C8H4As2 (space group P2_1/c, no. 14) was studied in DFT-LDA, where its theoretical Eg equals 1.65 eV.
AuNi2InSn4 (space group P-3m1, no. 164) (+1% (11-20) biaxial strain) was studied in DFT (r2SCAN), where its atomic volume equals 20.9 Å³/atom.
Within r2SCAN+rVV10, Sr2Pb4O4BrCl3 (space group P1, no. 1) (-3% (001) biaxial strain) is found to have an atomic volume of 23.3 Å³/atom.
Within DFT (r2SCAN), In2GaAl2BAs6 (space group P1, no. 1) (ordered, space group Cm, 50% unlike pairs) is found to have a theoretical Eg of 0.33 eV.
Within r2SCAN+rVV10, CBr3F3Ge (space group C2/m, no. 12) (P = 3 GPa) (remark: doubtful) is found to have a hole eff. mass (directional harmonic avg.) of 1.516 m₀.
Within MS-PBEl, elemental silver (Ag) (+1.5% (111) biaxial strain) is found to have a density of electronic states g(E) within roughly 0.2 eV on either side of the Fermi level of 0.266 states/eV per atom and a ⟨vF⟩ of 14.25 10⁵ m/s.
Within mTASK, Mg2In2O5 (space group P6_3/mmc, no. 194) (remark: doubtful) is found to have a hole eff. mass (directional harmonic avg.) of 3.914 m₀.
U3ReO12 (space group Im-3m, no. 229) was studied in hybrid DFT (HSE06) (remark: doubtful), where its density of electronic states g(E) within roughly 0.4 eV on either side of the Fermi level equals 0.214 states/eV per atom and its spin polarization near EF equals 84.59 %.
CuZnAs (space group P63mc) (-3% biaxial strain in the (11-20) plane) was studied in hybrid DFT (HSE06) (remark: doubtful), where its theoretical Eg equals 0.28 eV.
Ca3In4Al2 (space group C2/m, no. 12) was studied in DFT (PBEsol), where its density of electronic states g(E) within roughly 0.2 eV on either side of the Fermi level equals 0.443 states/eV per atom.
Pb5Se7 (space group C2/m, no. 12) was studied in DFT (PBEsol), where its density of electronic states g(E) within roughly 0.4 eV on either side of the Fermi level equals 0.490 states/eV per atom.
AlVTa2O8 (space group I-4, no. 82) was studied in SevenNet-l3i5 (machine-learned potential), where its softest optical mode frequency at q = 0 (negative if unstable) equals -75.63 cm⁻¹.
CePt2Zn3 (space group P6/mmm, no. 191) (-3% biaxial strain in (0001), no Poisson relaxation) was studied in DFT (PBEsol), where its strain energy per atom equals 29.12 meV atom⁻¹ and its mean in-plane stress σ∥ (positive = tensile) equals -9.884 GPa.
PdAuCu3In (space group P3m1, no. 156) was studied in DFT (PBEsol), where its density of electronic states g(E) within roughly 0.2 eV on either side of the Fermi level equals 0.335 states/eV per atom.
BaTaCoO6 (space group P312, no. 149) (120-degree spiral spin configuration) was studied in DFT (PBEsol), where its total magnetic moment per atom equals 0.00 Bohr magnetons per atom.
H4Hg2N2BrCl (space group Pmm2) (+2.4% biaxial strain in the (001) plane, other dimensions held) was studied in HSE06+BSE, where its RI at 589 nm (incl. excitons) equals 2.129.
Within PET-OMat-S (machine-learned potential), Nb5W4 (space group P-3m1) is found to have an elastic tensor component C44 of 62.72 GPa, a Poisson's ratio from the Hill-averaged bulk and shear moduli of 0.390, a polycrystalline P-wave velocity of 4.730 km s⁻¹, a transverse elastic wave velocity in the polycrystal of 2.012 km s⁻¹ and a Debye characteristic temperature from elastic data of 262.1 K.
Within hybrid DFT (HSE06), Pb3ZrTiRuO9 (space group Amm2, no. 38) (+1.2% (100) biaxial strain) is found to have a total magnetic moment per atom of 0.13 Bohr magnetons per atom.
Within PBEsol+SOC, L10 CoPt (space group P4/mmm, no. 123) (+1% uniaxial deformation along [001], cell otherwise fixed) is found to have a total magnetic moment per atom of 1.07 Bohr magnetons per atom. Experimentally, unstrained CoPt (P4/mmm) has a net moment of 1.2 μB/atom.
Within r2SCAN+rVV10, ZnGa2SnN4 (space group Pm) is found to have a hole eff. mass (directional harmonic avg.) of 0.326 m₀.
Within DFT (r2SCAN), ZrPdSi (space group Pnma) (+3% biaxial strain in the (001) plane) is found to have a strain energy per atom of 27.07 meV atom⁻¹ and a mean in-plane stress σ∥ (positive = tensile) of 8.348 GPa.
Cd4Cu2S5O (space group C2/m, no. 12) (P = 7.5 GPa) was studied in hybrid DFT (HSE06), where its density of electronic states g(E) within roughly 0.4 eV on either side of the Fermi level equals 0.111 states/eV per atom.
BaAgPO4 (space group I-4, no. 82) was studied in SevenNet-0 (machine-learned potential), where its atomic volume equals 19.9 Å³/atom.
RuNi5Cu2 (space group P-6m2, no. 187) (P = 10 GPa) was studied in PBEsol+DMFT, where its theoretical Eg equals 0.00 eV.